Calculated properties

rhombohedral silver chromium diselenide (R3m, no. 160), (11-20) biaxial strain, ε = -3% by PBE → net magnetic moment μ 0.75 μB/atom; vs lab value: unstrained AgCrSe2 (hexagonal delafossite-type, polar R3m): saturation moment per atom 0.7 μB (single crystal, in a saturating field, pulsed-field magnetization)
Ti2Mo3Co3 (Amm2) by PBE → mass density 8.344 g/cm^3, average nearest-neighbor distance ⟨dNN⟩ 2.539 angstrom, lattice parameter a 4.317 angstrom, b-axis length 5.139 angstrom, c 10.05 angstrom, mean bond length between the Ti site and its 12 nearest neighbours 2.729 angstrom
orthorhombic ordered Mg0.625Cd0.375Se (P222, no. 16) by PBE (remark: doubtful: it includes the strain energy of another functional's geometry) → enthalpy of formation -1.01 eV per atom
orthorhombic In3PAs2 (Pmm2, no. 25) by PBEsol → G_VRH 27.65 GPa, Young's modulus (Voigt–Reuss–Hill average) 71.70 GPa, Poisson's ratio (Voigt–Reuss–Hill average) 0.297, HV (empirical estimate) 4.175 GPa, longitudinal wave speed cL in a polycrystal 4.233 km/s, polycrystalline transverse sound velocity 2.276 km/s
rhombohedral TaTiCSi (R3m, no. 160) by PET-OMAD-S (machine-learned potential) → bulk modulus B 180 GPa
tetragonal ordered InP0.5As0.5 (P-4m2, no. 115) by PBE → mass density 4.974 g/cm^3, average nearest-neighbor distance ⟨dNN⟩ 2.615 angstrom, lattice parameter a 4.294 angstrom, c 6.075 angstrom, shortest In–X distance (X any atom) 2.600 angstrom
LaGdH6 (R-3m) by PET-OMat-S (machine-learned potential) → bulk modulus B 76 GPa
Cd2SSe (P3m1), +3% uniaxial strain along [0001], other dimensions held by revTPSS → strain energy 5.407 meV/atom, applied uniaxial stress (σ > 0 for tension) 2.302 GPa
tetragonal FePt3 (P4/mmm, no. 123), (001) biaxial strain, ε = +1.5% by PBEsol → volume 14.5 Å³ per atom; vs lab value: unstrained FePt3 (Pm-3m): volume 14.42 Å³/atom (diffraction)
AgAuS (Cmcm) by MACE-MPA-0+D3(BJ) (machine-learned potential) → volume 19.7 Å³ per atom
orthorhombic ordered TiGe0.5Si1.5 (C222, no. 21) by PET-OMAD-S (machine-learned potential) → volume 14.2 Å³ per atom
orthorhombic LaHfNO2 (Pmma, no. 51), under 3 GPa pressure by PBEsol → computed Eg 1.27 eV; vs lab value: LaHfNO2 (Pnma) at ambient pressure: band gap 3.35 eV
orthorhombic LiFeF3 (Cmc21, no. 36), (001) biaxial strain, ε = +1.2% by LDA → net magnetic moment μ 0.00 μB/atom
cubic GeTiO4 (F-43m, no. 216), cell parameters taken from GeSiO4 by HSE06 → computed Eg 6.99 eV
Mg2YB6 (Cmmm) by PBE → mean density of states in a window of roughly ±0.2 eV centred on EF 0.190 states/eV per atom
inverse Heusler Mn2CoGe (F-43m), +1% uniaxial strain along [001] by CHGNet 0.3.0 (machine-learned potential) → volume 11.9 Å³ per atom
PdNi (R-3m), +2% biaxial strain in the (0001) plane by MEAM (force field) → volume 13.5 Å³ per atom
bcc potassium by optB88-vdW → c44 2.62 GPa, Poisson's ratio (Voigt–Reuss–Hill average) 0.389; vs lab value: C44 1.88 GPa (cubic, single crystal, 295 K), Poisson's ratio 0.381 (Voigt-Reuss-Hill average of measured elastic constants)
WMo (Cmmm) by LDA → volume 15.3 Å³ per atom
β-quartz silica, (11-20) biaxial strain, ε = -0.8% by MACE-MPA-0 (machine-learned potential) → volume 13.9 Å³ per atom; vs lab value: unstrained SiO2 (P6222): volume 13.23 Å³/atom (diffraction)
tetragonal Sr2BiTaO6 (I4/m, no. 87) by MACE-MPA-0+D3(BJ) (machine-learned potential) → lowest zone-center optical phonon frequency (negative if imaginary) -114.3 cm^-1
orthorhombic RbNaLi2Cl6 (Pmm2, no. 25), under 3 GPa pressure by PBEsol → lattice parameter a 4.737 angstrom, c 4.506 angstrom, mass density 2.715 g/cm^3, average nearest-neighbor distance ⟨dNN⟩ 2.508 angstrom, min. Rb–1NN distance 3.268 angstrom, distance from Rb to its farthest first-shell neighbor 3.355 angstrom
tetragonal MgPbO2 (P4/nmm, no. 129) by vdW-DF-cx → volume 18.1 Å³ per atom
tetragonal Ti4Rh5Ni (P4/mmm, no. 123) by PBEsol → net magnetic moment μ 0.02 μB/atom